Simulation summary

[GGA-PBE] BaNi2PAs (space group P4mm), +0.8% uniaxial strain along [110]: average DOS within approximately ±0.2 eV of the Fermi level = 0.785 states/eV per atom, spin polarization P close to the Fermi level = -43.61 %, largest atomic spin magnetic moment = 0.211 μB, strain energy per atom = 0.210 meV atom⁻¹, stress along the uniaxial loading direction (positive for tension) = 0.475 GPa
[SevenNet-0 (machine-learned potential)] rhombohedral LiSbF4 (space group R-3m): V/N = 13.2 A^3/atom
[GGA-PBEsol] Co8GeSi7 (space group Cm): ρ = 6.704 g/cm3, ⟨dNN⟩ = 2.264 Å, a-axis lattice constant = 11.92 Å, b lattice parameter = 5.818 Å, c = 5.291 Å, lattice angle β of the conventional cell = 90.03 deg
[CHGNet 0.3.0 (machine-learned potential)] cubic CaBi2O4 (space group Fd-3m): total-energy difference E − E_R3m = 15.82 meV atom⁻¹
[GGA-PBE] zinc-blende HfC (space group F-43m), uniaxial strain ∥ [001]: +1.5%: calculated energy band gap = 0.28 eV
[r²SCAN] Mg4AlSb (space group R-3m), on the lattice of Mg4InSb (remark: doubtful): average DOS within approximately ±0.2 eV of the Fermi level = 0.190 states/eV per atom
[GGA-PBE] rhombohedral NaBiSe2 (space group R-3m): a-axis lattice constant = 4.229 Å, c = 21.37 Å, ρ = 5.868 g/cm3, ⟨dNN⟩ = 2.999 Å [lab value: NaBiSe2 (NaCl type, disordered cations, Fm-3m): density = 6.4 g/cm³ (powder, pycnometer)]
[rev-vdW-DF2] NiMn (space group P-6m2) (remark: not the ground state; doubtful): E_f = 0.05 eV/atom
[MACE-MPA-0 (machine-learned potential)] orthorhombic HfTiFe2H2 (space group Amm2): bulk modulus = 156 GPa
[r²SCAN] MnSn9O20 (space group C2/m): largest atomic spin magnetic moment = 2.940 μB
[GGA-PBEsol] rhombohedral NaSbO2 (space group R-3m): bulk modulus = 79 GPa
[GGA-PBE] MgCo2O4 (space group Pmmn), -3.6% biaxial strain in the (100) plane, other dimensions held (remark: doubtful): hole conductivity effective mass (directional harmonic mean) = 3.006 mₑ
[r²SCAN] orthorhombic MoWO5 (space group Amm2), constrained to the HfWO5 lattice: average DOS within approximately ±0.2 eV of the Fermi level = 0.312 states/eV per atom
[HSE] monoclinic Ga2PAs (space group C2): calculated direct band gap = 1.757 eV [lab value: GaP0.5As0.5 (alloy, F-43m): smallest direct gap = 2.04 eV (polycrystal, 1e+17 carriers per cm³, 300 K, electroreflectance)]
[GGA-PBEsol] monoclinic HfZr3O8 (space group P2): ρ = 6.573 g/cm3, ⟨dNN⟩ = 2.038 Å, a-axis lattice constant = 4.965 Å, b lattice parameter = 5.681 Å, c = 5.197 Å, lattice angle β of the conventional cell = 90.40 deg
[rVV10] trigonal GeBi3GaSe7 (space group P3m1): E_f = -0.34 eV/atom
[revPBE] TiSiO4 (space group Cmmm): me* = 0.81 mₑ
[GGA-PBE] orthorhombic VO2 (space group Pmc2_1) (remark: not the ground state): magnetization M = 0.00 μ_B/atom
[r²SCAN] LiOH (space group R3m), -1.5% uniaxial strain along [0001]: min. optical phonon freq. at Γ (imag. as negative) = 375.3 cm-1, average electronic part of the relative permittivity = 2.420
[LDA] sinoite (Si2N2O), uniaxial strain ∥ [100]: +2%: me* = 0.63 mₑ
[GW (G₀W₀@PBE)] monoclinic MgSn3O4 (space group Cm): calculated direct band gap = 1.879 eV
[LDA] Y2O3 (space group P42/mcm): V/N = 15.1 A^3/atom [lab value: Y2O3 (Ia-3): volume = 14.87 Å³/atom (diffraction)]
[PBE+U] EuPtGa (space group Pnma): magnetization M = 2.40 μ_B/atom
[GGA-PBEsol] hexagonal diamond Si, +2.4% (0001) biaxial strain: a-axis lattice constant = 3.918 Å, c = 6.276 Å, ρ = 2.236 g/cm3, ⟨dNN⟩ = 2.373 Å, shortest Si–X distance (X in the first shell) = 2.373 Å, d_max from Si to its first coordination shell = 2.388 Å [lab value: unstrained Si (cubic, Fd-3m): density = 2300 kg/m³, or 2.3 g/cm³; unstrained Si (δ-Si, α-La type, P63/mmc): a = 3.8, c = 6.28 Å (decompressed from β-Si)]